Calculated properties

Crystal, Symmetry, Case, experimental value, Method, Remark, Result
TaNbN2, C2/m, at 3 GPa, -, rSCAN, -, calculated band gap 0.00 eV
Sc4YN5, I4/mmm, -, -, PET-MAD-S 1.6+D3(BJ) (machine-learned potential), -, volume 11.9 Å³/atom
hexagonal InN, -, -, "InN (F-43m): highest zone-centre phonon = 457 cm⁻¹ (film, Raman scattering)", r2SCAN, without LO-TO splitting, highest zone-center phonon frequency 573 cm-1
PbSnCl4, P4/nmm, -, -, r²SCAN+rVV10, doubtful, hole mass (harmonic mean over directions) 1.683 m_e